Na$_{2}$LiRhCl$_{6}$ (R3, No. 146), uniaxial ε_[0001] = +1.6%, ε$_{⊥}$ = 0 by r2SCAN => calculated lowest direct band-gap energy E$_{dir}$ 2.323 eV
TiRuIrSn (I$\bar{4}$m2, No. 119) by OFR2 => atomic volume 15.4 Å³/atom
Sc$_{2}$Cu$_{3}$Zn (P$\bar{3}$m1, No. 164) by SG4 => ΔE$_{f}$ -0.22 eV/atom
Co$_{8}$RhPt (P4/m, No. 83) by PBEsol => bulk modulus B 242 GPa
Ti10CdIn (C2/m), -3% uniaxial strain along [100] by HSE06 => DOS near E$_{F}$ (about ±0.4 eV) 0.859 states/eV per atom
Nb$_{3}$Sb (Pm$\bar{3}$n, No. 223) by PET-OMAD-S (machine-learned potential) => bulk modulus B 166 GPa
Nb4N2PAs (P-6m2) by MACE-MPA-0 (machine-learned potential) => bulk modulus B 273 GPa
NaScH$_{4}$ (Cmcm, No. 63) by PBEsol => lowest q = 0 optical phonon frequency ν$_{opt}$ (minus sign if imaginary) -440.6 1/cm
ordered W$_{0.5}$Mo$_{0.5}$Ge$_{0.5}$Si$_{1.5}$ (P4/mmm, No. 123) by PET-OMAD-S (machine-learned potential) => C$_{44}$ 155.1 GPa, ν$_{H}$ 0.192, longitudinal wave velocity of the polycrystalline aggregate 6.790 km s⁻¹, v$_{t}$ (polycrystal) 4.191 km s⁻¹, θ$_{D}$^el 575.2 K
MgHg$_{2}$Zn$_{4}$O$_{7}$ (R3m, No. 160) by r2SCAN => atomic volume 13.1 Å³/atom
CsMgAuSeS (C2/m, No. 12) by MACE-MPA-0 (machine-learned potential) => bulk modulus B 15 GPa
Ga2NAs (P-4m2) by SCAN0 => calculated lowest direct band-gap energy E$_{dir}$ 1.408 eV
AlAuOSe (Cmme, No. 67) by MACE-MPA-0 (machine-learned potential) (remark: without LO-TO splitting) => top zone-centre optical mode 498 1/cm
CdHg2Mn2O5 (R3m) by r2SCAN+rVV10 => net magnetic moment μ 0.95 μB per atom
Pb$_{3}$SnS$_{4}$ (R$\bar{3}$m, No. 166), pressure: 6 GPa by HSE06 => atomic volume 24.0 Å³/atom
Lu$_{3}$ScSe$_{3}$O$_{4}$ (Amm2, No. 38) by r2SCAN (remark: doubtful: the k-mesh, or the interpolation on it, may be too coarse) => total (electronic + ionic) dielectric constant 47.4
Mg$_{2}$LuNbO$_{6}$ (R3, No. 146) by optB86b-vdW (remark: doubtful) => harmonic average of the effective mass of holes over crystal directions 1.893 m_e
CuPt$_{4}$Al$_{5}$ (P4/m, No. 83) by HSE06 => calculated bandgap 0.00 eV
BaMgCu$_{2}$Si$_{2}$ (P$\bar{3}$m1, No. 164) by MACE-MPA-0 (machine-learned potential) => polycrystalline shear modulus in the Voigt-Reuss-Hill approximation 37.86 GPa, isotropic Young's modulus in the Voigt–Reuss–Hill (VRH) scheme 94.41 GPa, C$_{11}$ 127.9 GPa, C$_{12}$ 37.63 GPa, C$_{13}$ 32.18 GPa, C$_{33}$ 103.5 GPa
TiTaCo$_{2}$Si$_{2}$ (Amm2, No. 38), (010) biaxial strain, ε = -3.6% by PET-OMat-S (machine-learned potential) => atomic volume 13.2 Å³/atom
Ca$_{4}$Bi$_{2}$O (I4/mmm, No. 139) by GLLB-SC => calculated lowest direct band-gap energy E$_{dir}$ 2.272 eV
AuInTe$_{2}$ (P1, No. 1) by PBEsol => lowest q = 0 optical phonon frequency ν$_{opt}$ (minus sign if imaginary) 18.95 1/cm
LaCoGe$_{3}$ (I4mm, No. 107) by PBEsol => DOS near E$_{F}$ (about ±0.2 eV) 0.375 states/eV per atom, direction-averaged Drude plasma frequency 3.461 eV, free-carrier plasma energy in the ab plane 3.420 eV, Drude ħω_p (c-axis component) 3.540 eV, directionally averaged resistivity–mean free path product 20.05 10⁻¹⁶ Ω m², (ρλ)_ab 21.54 10⁻¹⁶ Ω m²
Mn$_{3}$Pt (Pm$\bar{3}$m, No. 221) by HSE06 => DOS near E$_{F}$ (about ±0.4 eV) 0.417 states/eV per atom, DOS spin polarization near E$_{F}$ -37.93 %, largest single-site spin moment (m$_{max}$) 4.377 μ_B [observed: ordered moment = 3 μB (for Mn, give or take 0.3, at 77 K, by neutron diffraction, on a powder)]